| Crystal | Space group | System | Method | Remark | Result | observed |
|---|---|---|---|---|---|---|
| La2Ag2SbP | P-6m2 | - | DFT-PBEsol | - | minimum optical phonon frequency ω_min at the Γ point (imaginary modes negative) 20.26 1/cm | - |
| Ag3AuSe2 | R32 | +2% uniaxial strain along [11-20], other dimensions held | DFT-r2SCAN | - | minimum optical phonon frequency ω_min at the Γ point (imaginary modes negative) 46.76 1/cm | - |
| Rb2SnCl6 | P-3m1 | - | DFT-r2SCAN | - | minimum optical phonon frequency ω_min at the Γ point (imaginary modes negative) 37.40 1/cm; orientationally averaged electronic relative permittivity ε_r,∞ 2.760; directionally averaged long-wavelength refractive index 1.661; linear birefringence (e-ray index minus o-ray index) -0.050 | Rb2SnCl6 (Fm-3m): refractive index = 1.665 (powder, at 589 nm, grain immersion in white light) |
| Li2NaNbSe4 | I-42m | - | SevenNet-0 (machine-learned potential) | doubtful: the cells may differ in a second way, such as a distortion that only some of them made, so their differences needn't come from the stated change | minimum optical phonon frequency ω_min at the Γ point (imaginary modes negative) 41.48 1/cm | - |
| NbAl7 | Fm-3m | - | DFT-PBEsol | - | minimum optical phonon frequency ω_min at the Γ point (imaginary modes negative) 107.5 1/cm; electron mean free path at 300 K 3.889 nm | - |
| Cs3K2LiSb2 | R-3m | - | DFT-PBEsol | - | minimum optical phonon frequency ω_min at the Γ point (imaginary modes negative) 33.01 1/cm | - |
| Ba3MoO6 | C2/m | +2% biaxial strain in the (010) plane, other dimensions held | DFT-r2SCAN | - | minimum optical phonon frequency ω_min at the Γ point (imaginary modes negative) 66.52 1/cm; orientationally averaged electronic relative permittivity ε_r,∞ 4.402; directionally averaged long-wavelength refractive index 2.098 | - |
| In3AlP2As2 | P3m1 | -4.5% uniaxial strain along [1-100] | GFN1-xTB (tight binding) | - | minimum optical phonon frequency ω_min at the Γ point (imaginary modes negative) 17.63 1/cm | - |
| Si3C | C2/m | +1.5% biaxial strain in the (001) plane | PET-OMat-S (machine-learned potential) | - | minimum optical phonon frequency ω_min at the Γ point (imaginary modes negative) 96.25 1/cm | - |
| MgIn2S4 | P-42m | - | BLYP | - | minimum optical phonon frequency ω_min at the Γ point (imaginary modes negative) 68.39 1/cm; orientationally averaged electronic relative permittivity ε_r,∞ 5.369; directionally averaged long-wavelength refractive index 2.317 | - |
| Rb2ZnSiTe4 | I-42m | - | DFT-PBEsol | - | minimum optical phonon frequency ω_min at the Γ point (imaginary modes negative) 43.00 1/cm | - |
| Cu2GeTe3 | Imm2 | -1% biaxial strain in the (010) plane | PET-MAD-S 1.6 (machine-learned potential) | - | minimum optical phonon frequency ω_min at the Γ point (imaginary modes negative) 51.78 1/cm | - |
| InGa2P2As | I-4m2 | at 1.5 GPa | GFN1-xTB (tight binding) | - | minimum optical phonon frequency ω_min at the Γ point (imaginary modes negative) 59.40 1/cm | - |
| theta-TaN | P-6m2 | -0.75% biaxial strain in the (10-10) plane | PET-MAD-S 1.6 (machine-learned potential) | - | minimum optical phonon frequency ω_min at the Γ point (imaginary modes negative) 504.2 1/cm | - |
| Cu2GeSe3 | P31m | - | PET-MAD-S 1.6 (machine-learned potential) | - | minimum optical phonon frequency ω_min at the Γ point (imaginary modes negative) 46.36 1/cm | - |
| Li5HF4 | R-3m | +2% biaxial strain in the (0001) plane | DFT-PBEsol | - | minimum optical phonon frequency ω_min at the Γ point (imaginary modes negative) 106.5 1/cm; orientationally averaged electronic relative permittivity ε_r,∞ 2.369; directionally averaged long-wavelength refractive index 1.539; linear birefringence (e-ray index minus o-ray index) -0.053 | - |